LDA gives the (11-20) surface of wurtzite HgSe (P63mc) (10.9 Å film) an electron affinity (EA) of 4.93 eV.
LDA predicts that the rutile hafnium oxide(001) surface (8.1 Å slab) has an electron affinity (EA) of 2.09 eV. When HfO2 (phase not stated) is measured, the electron affinity is 2.5 eV.
LDA gives the magnesium oxide(110) surface (Fm$\bar{3}$m, #225) (14.9 Å slab) an electron affinity (EA) of 2.82 eV. Experimentally, MgO (Fm-3m) has an electron affinity of 1.2 eV.
LAK gives the chalcopyrite silver indium selenide(110) surface (I$\bar{4}$2d, #122) (4.4 Å slab) an electron affinity (EA) of 3.89 eV.
HSE06@PBE predicts that the CaCd$_{2}$As$_{2}$(11$\bar{2}$0) surface (P$\bar{3}$m1, #164) (8.9 Å slab) has an electron affinity (EA) of 3.68 eV.
LDA gives the zircon-type thorium silicate(110) surface (10.1 Å slab) an electron affinity (EA) of 3.19 eV.
PBEsol predicts that the (10-10) surface of 4H-Ge (P63/mmc) (10.4 Å film, hydrogen-capped) has an electron affinity (EA) of 3.68 eV.
PBEsol+D3(BJ) predicts that a sheet of GaSe (P-6m2) (3 layers) has an electron affinity (EA) of 4.18 eV. As measured, GaSe (phase not stated) has an electron affinity of 3.35 eV.
HSEsol gives Cd substituting for Ga (CdGa) (site 3 of 6) in a sheet of Ga$_{6}$SeS$_{5}$ (sublattice concentration 1/18) (remark: doubtful) an electron affinity (EA) of 5.75 eV.
PW91 gives the ordered Mg$_{0.5}$Zn$_{0.5}$Te(11$\bar{2}$0) surface (P3m1, #156) (11.2 Å slab) an electron affinity (EA) of 3.57 eV.
HSE03 gives the (11-20) surface of In2GaP2As (P3m1) (8.2 Å film) an electron affinity (EA) of 3.77 eV.
HSE06 gives the Al$_{2}$AsBi(11$\bar{2}$0) surface (R3m, #160) (8.5 Å slab) an electron affinity (EA) of 3.81 eV.
HSE06@PBE predicts that a (0001)-cut slab of alumina (≈9 Å thick, Al → In substitution at the outermost Al sites) has an electron affinity (EA) of 2.20 eV.
PBE0@PBE gives the ordered Hg$_{0.5}$Zn$_{0.5}$F$_{2}$(100) surface (Cmmm, #65) (14.0 Å slab) an electron affinity (EA) of 5.64 eV.
HSE06 gives a nanosheet of AlBN$_{2}$ an electron affinity (EA) of 1.62 eV.
PBE+D3(BJ) gives a nanosheet of SnPtSe$_{4}$ (C2/m, #12) (1L nanosheet) an electron affinity (EA) of 4.61 eV.
LDA gives a sheet of Zr2N2ClBr (R3m) (2 layers) (remark: doubtful) an electron affinity (EA) of 5.39 eV.
HSE06 gives a nanosheet of MnSb$_{2}$F$_{12}$ (P$\bar{1}$, #2) (1L nanosheet) an electron affinity (EA) of 5.30 eV.
PBEsol gives the ZB indium phosphide(110) surface (8.3 Å slab) an electron affinity (EA) of 3.97 eV. Experiment gives it an electron affinity of 4.4 eV ((110) face, derived from the photoelectric threshold).
PBE+D3(BJ) gives the CuPt-ordered Ga$_{0.5}$Al$_{0.5}$As(11$\bar{2}$0) surface (10.2 Å slab) an electron affinity (EA) of 4.29 eV.
PBE+D3(BJ) gives a nanosheet of ordered W$_{0.5}$Mo$_{0.5}$S$_{2}$ (Pmmn, #59) (1L nanosheet) an electron affinity (EA) of 4.03 eV.
PBEsol+D3 predicts that the ordered Ge$_{0.5}$Si$_{0.5}$O$_{2}$(001) surface (P2$_{1}$/c, #14) (9.4 Å slab) has an electron affinity (EA) of 4.50 eV.
HSE06 predicts that the lead telluride(110) surface (Fm$\bar{3}$m, #225) (13.5 Å slab) has an electron affinity (EA) of 3.79 eV. In the lab, PbTe (Fm-3m) shows an electron affinity of 4.6 eV.
RPBE gives the ordered Hf$_{0.5}$Zr$_{0.5}$O$_{2}$(110) surface (I4$_{1}$/a, #88) (7.1 Å slab) an electron affinity (EA) of 1.98 eV.
PBE predicts that a (11$\bar{2}$0)-cut slab of MgSnAs$_{2}$ (~9 Å thick, indexed on the ordered crystal's axes) has an electron affinity (EA) of 4.52 eV.
HSE06@PBE predicts that the Cd$_{2}$ZnSe$_{3}$(100) surface (I$\bar{4}$m2, #119) (4.3 Å slab) has an electron affinity (EA) of 3.54 eV.
HSE06@PBE predicts that the bismuth selenochloride(010) surface (Pnma, #62) (8.3 Å slab) has an electron affinity (EA) of 3.64 eV.
HSE06@PBE gives the ordered Ga$_{0.75}$Al$_{0.25}$P$_{0.25}$As$_{0.75}$(010) surface (Cm, #8) (9.9 Å slab) an electron affinity (EA) of 4.06 eV.
HSE06@PBE predicts that the (010) surface of GaAlS3 (C2/m) (7.2 Å film) has an electron affinity (EA) of 3.89 eV.
r2SCAN predicts that the AgAsO$_{2}$(001) surface (C2, #5) (12.6 Å slab) has an electron affinity (EA) of 2.69 eV.
PBEsol predicts that the (010) surface of Sr2ZnWO6 (P21/c) (11.4 Å film) has an electron affinity (EA) of 3.40 eV.
HSE06 predicts that the ordered AlP$_{0.5}$As$_{0.5}$(11$\bar{2}$0) surface (R3m, #160) (17.8 Å slab) has an electron affinity (EA) of 4.28 eV.